First-principles data

Within DFT (PBEsol), Fr₂LuAgBr₆ (Fm3̄m) (under uniaxial strain of -0.75% in the [110] direction) is found to have a theoretical smallest direct gap of 3.319 eV.

Within r2SCAN-L, Li₂O (Fm3̄m) (under biaxial strain of +2.4% in the (110) plane) is found to have an energy relative to the unstrained cell of 6.183 meV/atom.

Within r2SCAN meta-GGA, KS (P63/mmc) is found to have a lattice constant a of 5.067 Å, a lattice constant c of 10.82 Å, a density of 1.964 g/cm³, a mean distance to the nearest neighbour of 2.689 Å and a mean distance from S to its nearest neighbour of 2.145 Å. In the lab, KS (P-62m) shows a density of 1.97 g/cm³.

LaScCu2O4 (P-3m1) was studied in EV93, where its mean electronic relative permittivity equals 5.330, its long-wavelength refractive index (mean over directions) equals 2.309 and its birefringence (extraordinary less ordinary index) equals -0.131.

ZrTi₃Si₄ (Cm) (under uniaxial strain of +1% in the [100] direction) was studied in r2SCAN meta-GGA, where its density of states within about 0.2 eV of the Fermi level equals 0.355 states/eV per atom, its energy relative to the unstrained cell equals 0.797 meV/atom and its uniaxial stress, positive in tension equals 1.681 GPa.

InGa₂Al₂N₅ (I4̄m2) was studied in MS-B86bl, where its volume equals 11.9 Å³ per atom.

Within r2SCAN meta-GGA, ZrSn3S8 (R-3m) (remark: doubtful) is found to have a mean lattice thermal conductivity at 300 K of 1.978 W/(m K), a lattice thermal conductivity across the c axis at 300 K of 1.869 W/(m K), a lattice thermal conductivity along the c axis at 300 K of 2.196 W/(m K) and a mean lattice thermal conductivity at 300 K with a single isotope of each element of 1.994 W/(m K).

ScHf₃N₄ (Pm3̄m) was studied in r2SCAN meta-GGA, where its volume equals 11.5 Å³ per atom.

Sc₄In₂N (I4/mmm) was studied in r2SCAN meta-GGA, where its volume equals 20.6 Å³ per atom.

Within DD-RSH-CAM, GaAl₃N₄ (Cm) is found to have a theoretical smallest direct gap of 5.595 eV. As measured, Al0.75Ga0.25N (alloy, wurtzite, P63mc) has a band gap of 5.25 eV (film, 300 K, deep-UV photoluminescence).

Within r2SCAN+SOC, BaCaIr2N2 (P-4m2) is found to have a volume of 18.6 Å³ per atom.

CaTi₂O₅ (C2) was studied in HSE06 hybrid DFT (remark: doubtful: the cell isn't fully relaxed), where its theoretical smallest direct gap equals 4.457 eV.